Computed values

Q: What does DFT (LDA) give for AgInOTe in P3m1 (at the lattice parameters of AgInOSe)?
A: The density of states within about 0.2 eV of the Fermi level is 0.449 states/eV per atom.

Task: estimate the PET-MAD-S 1.6 (machine-learned potential) result for HfZrO4 in I41/a.
Answer: volume 11 Å³/atom

Q: What does MACE-MPA-0 (machine-learned potential) give for L12 Pt$_{3}$Ga in Pm$\bar{3}$m?
A: The volume is 15 Å³/atom.
Measurements on Pt3Ga (P4/mbm) find a volume of 14.76 Å³/atom (diffraction).

Q: What does DFT-PBE give for BAlSb2 in R3m (+1% biaxial strain in the (0001) plane, other dimensions held) (remark: doubtful: the average over energy may be far from the value at the Fermi level itself, and can even change the other way)?
A: The density of states within about 0.2 eV of the Fermi level is 0.040 states/eV per atom.

Q: What does DFT-PBEsol give for ordered LiTa$_{0.5}$Nb$_{0.5}$O$_{3}$ in C2?
A: The electron effective mass is 1.67 m_e.

Q: What does r²SCAN+D3(BJ) give for zinc-blende CdTe in F-43m?
A: The volume is 34 Å³/atom.
In experiments on CdTe (F-43m), the volume is 34.01 Å³/atom (diffraction).

Task: estimate the MACE-MPA-0 (machine-learned potential) result for Fe$_{3}$CoMn$_{3}$ intermetallic in Cm ((100) plane strained biaxially by -0.5%).
Answer: volume 11 Å³/atom

Q: What does DFT-PBEsol give for a nanosheet of PbSnI$_{6}$ (lead tin iodide)?
A: The lattice constant a is 7.585 Å, the mean distance to the nearest neighbour is 2.914 Å, the height between the outermost atoms is 3.430 Å, the shortest distance from Sn to its first shell of neighbours is 2.874 Å and the longest distance from Sn to its first shell of neighbours is 2.878 Å.

Q: What does DFT-PBEsol give for Ru2Co3Ni3 in P-4m2 (remark: doubtful)?
A: The magnetic moment is 0.6 μB/atom.

Task: estimate the DFT-HSE06 result for Na$_{2}$MnCl$_{4}$ (sodium manganese chloride) in Pbam ([001] axis strained uniaxially by +3%).
Answer: largest spin moment on one atom 4.579 μB

Task: estimate the DFT-PBEsol result for SbB$_{3}$O$_{6}$ in C2.
Answer: shear modulus (Hill average) 34.14 GPa, Young's modulus (Hill average) 83.68 GPa, Poisson's ratio (Hill average) 0.226, longitudinal speed of sound in a polycrystal 5.083 km/s and transverse speed of sound in a polycrystal 3.025 km/s

Task: estimate the DFT-PBEsol result for TaPbSe$_{2}$ (tantalum lead selenide) in P$\bar{6}$m2.
Answer: density of states within about 0.2 eV of the Fermi level 0.408 states/eV per atom and mean Fermi velocity 5.172 10⁵ m/s

Q: What does DFT-PBE give for InGaPAs in Cm?
A: The shortest distance from In to its first shell of neighbours is 2.566 Å and the longest distance from In to its first shell of neighbours is 2.675 Å.

Q: What does DFT-PBE give for ordered AlAs$_{0.5}$P$_{0.5}$ in P$\bar{4}$m2?
A: The computed band gap is 1.3 eV.

Task: estimate the DFT-r2SCAN result for ordered Sn$_{0.25}$Ge$_{0.75}$Te in C2/m ([100] axis strained uniaxially by -3.6%).
Answer: energy relative to the unstrained cell 7.625 meV/atom and uniaxial stress, positive in tension -2.286 GPa

Q: What does PBE+D3(BJ) give for TeSe$_{5}$ in P2?
A: The volume is 26 Å³/atom.